crystal, space group, theory, volume [A^3/atom], experiment
NaKRbSb, "P-3m1, trigonal", HSE06, 39.7, -
wurtzite ZnTe, -, HSE06, 29.0, volume 27.59 Å³/atom (diffraction)
double perovskite NbYBa2O6, -, MACE-MPA-0+D3(BJ) (machine-learned potential), 15.4, volume 14.99 Å³/atom (diffraction)
TiSHI, R3m, rVV10, 18.0, -